CdGe2I6 in P-3m1, +1% biaxial strain in the (0001) plane
functional: GLLB-SC
harmonic mean of the directional hole effective masses: 1.260 m_e

WMo3N4 in P2/m, -1.2% biaxial strain in the (010) plane
functional: DFT (PBEsol)
electronic density of states near the Fermi level (within about 0.2 eV): 0.423 states/eV per atom
E_strain: 7.036 meV atom⁻¹
half-trace of the in-plane stress tensor (compression negative): -9.879 GPa

ZrTi7N4 in Amm2, -2% uniaxial strain along [001]
functional: PET-MAD-S 1.6 (machine-learned potential)
remark: without LO-TO splitting
highest phonon wavenumber at q = 0 (without LO–TO splitting): 678 cm-1

NaLiCu2Se2 in Immm
functional: DFT (PBEsol)
enthalpy of formation: -0.5 eV per atom

TlAl2CAs in P4mm
functional: rev-vdW-DF2
lowest Γ-point phonon frequency excluding acoustic modes (imaginary reported as negative): 60.93 cm-1

InAl3Sb2As2 in C2
functional: DFT (PBEsol)
ρ_calc: 4.526 g/cm3
average nearest-neighbour interatomic distance: 2.536 angstrom
a: 13.35 angstrom
unit-cell parameter b: 6.009 angstrom
lattice parameter c: 6.015 angstrom
interaxial angle β in the conventional cell: 116.4 deg

BiAlO3 in I4/mcm, on the lattice of InAlO3
functional: DFT (PBEsol)
harmonic mean of the directional hole effective masses: 1.114 m_e

SnSiSb2 in R3m
functional: PBE+D3(BJ)
average volume per atom: 34 Å³ per atom

InGaS2, two-dimensional crystal
functional: DFT (PBEsol)
remark: doubtful
conduction band minimum below the vacuum level: 4.5 eV

Pd2ScHg in Fm-3m, on the lattice of Pd2AuHg
functional: SevenNet-l3i5 (machine-learned potential)
elastic stiffness coefficient c11: 124.6 GPa
elastic stiffness coefficient c12: 143.5 GPa
elastic stiffness coefficient c44: 45.32 GPa

InSbSeTe2 in R3m, -1.5% biaxial strain in the (0001) plane
functional: PBE+D3(BJ)
E_strain: 3.060 meV atom⁻¹
half-trace of the in-plane stress tensor (compression negative): -1.151 GPa

HfVC in Pnma
functional: MACE-MPA-0 (machine-learned potential)
polycrystalline shear modulus in the Voigt-Reuss-Hill approximation: 46.94 GPa
isotropic Young's modulus in the Voigt–Reuss–Hill (VRH) scheme: 126.5 GPa

PtInAl in F-43m, +1.2% biaxial strain in the (001) plane
functional: DFT (PBEsol)
electronic density of states near the Fermi level (within about 0.2 eV): 0.383 states/eV per atom
Fermi-surface average of vF: 10.76 10⁵ m/s
E_strain: 2.458 meV atom⁻¹
half-trace of the in-plane stress tensor (compression negative): 1.636 GPa

α-MnTe in P63/mmc, +1% uniaxial strain along [1-100], other dimensions held
functional: DFT (PBE)
Fermi-surface average of vF: 2.778 10⁵ m/s
largest single-site spin moment (m_max): 3.877 μB
E_strain: 0.155 meV atom⁻¹
uniaxial tensile stress (negative in compression): 0.733 GPa
measured: unstrained MnTe (NiAs type, P63/mmc): ordered moment 5 μB (for Mn)

HfZrWN3 in P3m1
functional: DFT (PBEsol)
electronic density of states near the Fermi level (within about 0.2 eV): 0.415 states/eV per atom

barium monosilicide in Cmcm, at 0.5 GPa
functional: SevenNet-l3i5 (machine-learned potential)
lowest Γ-point phonon frequency excluding acoustic modes (imaginary reported as negative): 60.88 cm-1

ScInN2 in P4/mmm
functional: PET-MAD-S 1.6 (machine-learned potential)
average volume per atom: 12 Å³ per atom

GeSi2N4 in Cc
functional: DFT-LDA
calculated band gap: 3.2 eV

Sr2ZrSnO6 in Fm-3m
functional: DFT (PBEsol)
enthalpy of formation: -2.8 eV per atom

Ba2YNbO6 in Fm-3m, +2% biaxial strain in the (111) plane, other dimensions held
functional: DFT (PBEsol)
remark: doubtful: the result may have an error that comes from the set-up or the analysis
CBM effective mass: 0.67 m_e

hexagonal cadmium sulfide
functional: MACE-MPA-0 (machine-learned potential)
average volume per atom: 26 Å³ per atom
measured: volume 25.12 Å³/atom (diffraction)

GaAl3N4 in P-4m2
functional: BLYP
calculated band gap: 3.3 eV
measured: GaAl3N4 (alloy, P63mc): band gap 5.2 eV (film, doped, 295 K, photoluminescence)

PbMg3S4 in R3m
functional: r2SCAN meta-GGA
calculated band gap: 1.8 eV

molybdenum triselenide in P2_1/m
functional: rVV10
average volume per atom: 28 Å³ per atom